## Mg2Zn3S4Te (space group R3m, No. 160), ε_biax = -0.75% in the (0001) plane
SevenNet-0 (machine-learned potential) results
volume per atom: 23 Å^3/atom

## YIn3 (space group P63/mmc, No. 194)
DFT (r2SCAN) results
volume per atom: 25 Å^3/atom
observed: YIn3 (Pm-3m): volume 24.33 Å³/atom (diffraction)

## Ir4N (space group Pm-3m)
SevenNet-l3i5 (machine-learned potential) results
volume per atom: 14 Å^3/atom

## TaNbWCu (space group P4mm, No. 99)
r2SCAN+SOC results
volume per atom: 16 Å^3/atom

## K2ZnZrS4 (space group P2/m, No. 10)
hybrid DFT (HSE06) results
volume per atom: 23 Å^3/atom

## Zr4Ti4SiGe3 (space group I4mm, No. 107)
DFT (LDA) results
volume per atom: 17 Å^3/atom

## In3As2S (space group P-3m1, No. 164)
DFT (r2SCAN) results
volume per atom: 23 Å^3/atom

## MgZrPdAg (space group F-43m, No. 216)
SevenNet-0 (machine-learned potential) results
volume per atom: 18 Å^3/atom

## rutile SnO2, external pressure of 4.5 GPa
MACE-MPA-0 (machine-learned potential) results
volume per atom: 12 Å^3/atom
observed: SnO2 (P42/mnm) at ambient pressure: volume 11.91 Å³/atom (diffraction)

## ordered Ga0.25Al0.75As (space group Pmm2, No. 25)
vdW-DF2 results
volume per atom: 25 Å^3/atom

## Ti2NbSi2 (space group P4/mbm, No. 127)
hybrid DFT (HSE06) results
volume per atom: 15 Å^3/atom

## BaCdBiBr (space group R-3m, No. 166)
optB88-vdW results
volume per atom: 36 Å^3/atom

## ordered Hf0.75Ti0.25O2 (space group Immm, No. 71)
PET-OMat-S+D3(BJ) (machine-learned potential) results
volume per atom: 12 Å^3/atom

## CH4 (space group I-43m, No. 217)
vdW-DF-C09 results
volume per atom: 9 Å^3/atom

## SrZrN2 (space group R-3m, No. 166)
DFT (r2SCAN) results
volume per atom: 15 Å^3/atom

## scheelite-type CaMoO4 (space group I41/a, No. 88), ε_biax = -0.5% in the (110) plane
DFT (r2SCAN) results
volume per atom: 13 Å^3/atom
observed: unstrained CaMoO4 (I41/a): volume 12.99 Å³/atom (298 K, diffraction)